| Crystal | Space group | Case | Method | Remark | V/N [Å³ per atom] | experiment |
|---|---|---|---|---|---|---|
| LuYAl2O6 | R32 | (0001) plane strained biaxially by -2% | DFT (PBE) | - | 9.9 | - |
| PtAl4 | Ccce | - | DFT (PBEsol) | - | 17.4 | - |
| Ba2ZrTiO6 | P4mm | started as P4mm | rigid-ion Morse (force field) | doubtful | 13.8 | - |
| ScInN2 | C2/m | (001) plane strained biaxially by +1% | PET-MAD-S 1.6 (machine-learned potential) | - | 12.1 | - |
| Ba2Sc4ZrTiO12 | Pm | - | MACE-MPA-0 (machine-learned potential) | - | 13.2 | - |
| WC-type niobium nitride | - | (0001) plane strained biaxially by -0.5% | PET-MAD-S 1.6 (machine-learned potential) | - | 10.9 | unstrained NbN (P-6m2): volume 10.44 Å³/atom (diffraction) |
| SrHfAg2Sb4 | P4mm | at 2 GPa | DFT (PBE) | - | 24.5 | - |
| dicobalt silicide | P63/mmc | at 6 GPa | DFT (r2SCAN) | - | 10.1 | Co2Si (Pnma) at ambient pressure: volume 10.89 Å³/atom (diffraction) |
| molybdenum phosphide | P63/mmc | initial space group P63mc | DFT (PBEsol) | - | 14.1 | MoP (P-6m2): volume 14.35 Å³/atom (diffraction) |
| Mo2CrN3 | Cmc21 | - | MACE-MPA-0 (machine-learned potential) | - | 9.5 | - |
| Ga2AlAs3 | Imm2 | -0.8% biaxial strain in the (001) plane | GFN1-xTB (tight binding) | - | 23.0 | - |
| AuIn4 | C2/m | - | PET-OMat-S (machine-learned potential) | - | 26.2 | - |
| CdZnO2 | P3m1 | (0001) plane strained biaxially by +1.5% | SevenNet-0+D3(BJ) (machine-learned potential) | - | 14.5 | - |
| B2 TiRu | - | (110) plane strained biaxially by -0.8% | DFT (PBE) | - | 14.5 | unstrained TiRu (Pm-3m): volume 14.42 Å³/atom (diffraction) |
| MgHg2ZnO4 | Pmmm | at 16 GPa | BLYP | - | 12.0 | - |
| ZrSi2CGe2 | P3m1 | - | DFT (PBEsol) | - | 16.3 | - |
| Al2Se3 | R-3c | - | DFT (LDA) | - | 20.0 | Al2Se3 (Cc): volume 24.63 Å³/atom (diffraction) |
| CdMg3S2Se2 | Cmm2 | (001) plane strained biaxially by +0.75% | DFT (PBEsol) | - | 24.9 | - |
| PbFCl-type BaFCl | - | at 1 GPa | PBEsol+D3 | - | 21.9 | BaFCl (P4/nmm) at ambient pressure: volume 23.25 Å³/atom (diffraction) |
| cubic calcium titanate | - | - | revTPSS | - | 11.7 | CaTiO3 (Pnma): volume 11.18 Å³/atom (298 K, diffraction) |
| In4S3Te3 | C2/m | (100) plane strained biaxially by +2% | rVV10 | - | 29.0 | - |
| fcc aluminum | - | - | DFT (PBEsol) | - | 16.2 | volume 16.60 Å³/atom (diffraction) |
| IrAgCuAl9 | P4mm | - | MACE-MPA-0 (machine-learned potential) | - | 15.2 | - |
| delta-tungsten mononitride | - | (11-20) plane strained biaxially by -1.5% | DFT (PBEsol) | - | 9.9 | unstrained WN (P-6m2): volume 10.23 Å³/atom (diffraction) |